How well do first-principles methods describe LiCaNiF6 (P-31c)?

Lattice constant c. Calculations give 9.81 Å with PBE+U. Experiment gives 9.745 Å (Guinier-de Wolff X-ray powder diffraction).

Lattice constant a. Calculations give 5.142 Å with PBE+U. Measurements give 5.06 Å (Guinier-de Wolff X-ray powder diffraction).